Computed values

According to PET-OMat-S (machine-learned potential), VSi [Amm2] has a volume of 13.2 Å³/atom.
According to rev-vdW-DF2, MoWSe₄ [P3̄m1] (in the unit cell of WMoS₄) has a mean distance to the nearest neighbour of 2.507 Å and a mean distance from the Se site to its 3 nearest neighbours of 2.507 Å.
According to DFT (PBEsol), stannite SnZnCu₂Se₄ has a density of 5.731 g/cm³, a mean distance to the nearest neighbour of 2.420 Å, a lattice constant a of 5.666 Å, a lattice constant c of 11.32 Å and a mean distance from the Zn site to its 4 nearest neighbours of 2.462 Å. As measured, it has a density of 5.675 g/cm³ (stannite, 300 K, X-ray) and a = 5.696, c = 11.385 Å.
At the DFT-LDA level, NiC6 [P6/mmm] shows a formation energy of 0.33 eV/atom.
According to HSE06@PBE, Li7NbO6 [R3] (+2% biaxial strain in the (0001) plane) has a calculated smallest direct gap of 6.005 eV.
According to DFT-LDA, SnHfSr₂O₆ [P4/mmm] has a volume of 13.2 Å³/atom.
According to GFN1-xTB (tight binding), CuCl₂ [P4/mmm] has a volume of 23.5 Å³/atom. In experiments on CuCl2 (C2/m), the volume is 21.92 Å³/atom (diffraction).
At the PET-OMat-S+D3(BJ) (machine-learned potential) level, BiCu₂SbS₄ [P2₁/m] (-2.4% strain applied along the [010] axis) shows a volume of 20.5 Å³/atom.
According to WC, AlScSb₂ [P3m1] (pressurized to 4 GPa) has a calculated band gap of 0.83 eV.
At the DFT (PBE) level, rock-salt CsF (+3% (001) biaxial strain, out-of-plane dimension fixed) shows an energy relative to the unstrained cell of 5.869 meV/atom and a mean in-plane stress, positive in tension of 1.221 GPa.
According to DFT (PBE), PtCo₂Fe₃ [Cmmm] has a formation energy of -0.06 eV/atom.
At the r2SCAN meta-GGA level, La4BiSb3 [Pm-3m] shows a volume of 35.7 Å³/atom.
At the SCAN level, GaIn₃O₆ [R3] (-0.8% (0001) biaxial strain) (remark: doubtful) shows a hole mass (harmonic mean over directions) of 1.605 m_e.
At the DFT-LDA level, In₃PAs₂ [I4̄m2] shows an elastic constant C44 of 39.13 GPa, a Poisson's ratio (Hill average) of 0.297, a Vickers hardness (empirical estimate) of 4.457 GPa, a longitudinal speed of sound in a polycrystal of 4.335 km/s, a transverse speed of sound in a polycrystal of 2.329 km/s and an elastic Debye temperature of 259.0 K.
At the DFT-LDA level, HfSSe [P3m1] shows a calculated smallest direct gap of 1.450 eV.
At the MACE-MPA-0 (machine-learned potential) level, ScLa₃ [Imm2] (ε = +2.4% along [010], all other strain components zero) shows an energy relative to the unstrained cell of 3.849 meV/atom and a uniaxial stress, positive in tension of 1.455 GPa.
At the PBE+D3(BJ) level, ZrS₂ [P3̄m1] shows a volume of 21.8 Å³/atom.
According to MACE-MPA-0 (machine-learned potential), B2 OsHf has a bulk modulus of 236 GPa.
At the MACE-MPA-0 (machine-learned potential) level, Al₂Ga₂SbBi₃ [Pm] (remark: doubtful: it relaxed to a cell whose proportions differ from the given one's by over 8%) shows a lowest optical phonon at the zone centre (negative if imaginary) of 29.42 cm⁻¹.
At the WC level, Au (+1.5% (001) biaxial strain) shows a density of states within about 0.2 eV of the Fermi level of 0.295 states/eV per atom and a mean Fermi velocity of 13.17 10⁵ m/s.
According to HSE03, Sn₂GeSiO₈ [Cmm2] (+3% (010) biaxial strain) has a calculated band gap of 2.06 eV.
According to DFT (PBE), CoW₂B₂ [Immm] (-1% strain applied along the [100] axis) has a density of states within about 0.2 eV of the Fermi level of 0.476 states/eV per atom.
At the SCAN level, rock-salt ScS [Fm3̄m] (-1% (001) biaxial strain) shows a calculated band gap of 0.00 eV. Experiment gives unstrained ScS (Fm-3m) a band gap of 0 eV (metallic, no gap).
At the DFT (PBE) level, GaCuRuCr [P4mm] (pressurized to 12 GPa) shows a magnetic moment of 0.00 μB/atom.